PdV₂Te₆ (space group C2/m), nanosheet, 2 layers | DFT (LDA) | electronic density of states near the Fermi level (within about 0.2 eV) 0.739 states/eV per atom | spin polarisation near the Fermi level 13.25 % | largest on-site spin moment 1.145 μ_B
ordered SrMg₀.₅Zn₀.₅Bi₂ (space group I4̄m2), (100) surface, 11.4 Å film | HISS | work function Φ 4.0 eV
TiPtAl (space group P6₃/mmc) | DFT-r2SCAN | unit cell dimension a 4.408 Å | unit-cell parameter c 5.436 Å [lab value: a = 4.393, c = 5.484 Å (single crystal, single-crystal X-ray diffraction)]
AgGa₄Al₃ (space group C2/m) | DFT-PBEsol (remark: without LO-TO splitting) | top zone-centre optical mode 252 cm⁻¹